Computed values

Li₂NaInCl₆ [R3] (-0.8% biaxial strain in the (10-10) plane) was studied in CAM-B3LYP, where its computed minimum direct energy gap equals 8.119 eV, its ΔE vs. the undeformed cell equals 0.377 meV/atom and its mean in-plane normal stress in the tension-positive convention equals -0.340 GPa.

Within PBE0-1/3, GaAlSSe2 [Cc] (-3% biaxial strain in the (001) plane) is found to have a computed minimum direct energy gap of 4.585 eV, a ΔE vs. the undeformed cell of 12.27 meV/atom and a mean in-plane normal stress in the tension-positive convention of -2.963 GPa.

Within PBE0, LuBiO₃ [R-3] (at 8 GPa) is found to have a computed minimum direct energy gap of 4.307 eV.

Within hybrid DFT (HSE06), famatinite-type Cu₃AsSe₄ (+1.5% shear strain between [110] and [001]) (remark: doubtful) is found to have a computed minimum direct energy gap of 0.382 eV. Measurements on unstrained Cu3AsSe4 (I-42m) find a band gap of 0.88 eV (298 K).

Within HISS, AsSb₃Se₄Te₂ [Pm] is found to have a computed minimum direct energy gap of 0.771 eV.

MgZnO₂ [Pmmn] (at 12 GPa) was studied in r2SCAN+D4, where its computed minimum direct energy gap equals 4.143 eV. When MgZnO2 (alloy, P63mc) is measured, the band gap is 4.5 eV (film).

Within hybrid DFT (HSE06), GaAl2P3 [Imm2] (+3% biaxial strain in the (001) plane, other dimensions held) is found to have a computed minimum direct energy gap of 2.716 eV.

ScPdP [F-43m] was studied in DFT (PBEsol), where its computed minimum direct energy gap equals 1.111 eV.

Within DFT (PBEsol), NaLa₂CsTe₄ [P2/m] (on the lattice of NaLa2TlTe4) is found to have a computed minimum direct energy gap of 1.302 eV.

Within r2SCAN0, Na₂SnZrTe₄ [P2/m] is found to have a computed minimum direct energy gap of 1.081 eV.

Ge11Si5 [P3m1] was studied in BLYP, where its computed minimum direct energy gap equals 0.349 eV.

Within hybrid DFT (HSE06), YCuOTe [P4/nmm] is found to have a computed minimum direct energy gap of 2.765 eV.

Within hybrid DFT (HSE06), In3AlN3As [Cm] is found to have a computed minimum direct energy gap of 0.720 eV.

Within r2SCANh+SOC, BeZn₄Se₄Te [Cm] is found to have a computed minimum direct energy gap of 2.357 eV.

Ca₂PF [Pmmn] was studied in r2SCANh, where its computed minimum direct energy gap equals 1.991 eV.

Within hybrid DFT (HSE06), BaB2ZrS3O3 [P1] is found to have a computed minimum direct energy gap of 3.509 eV.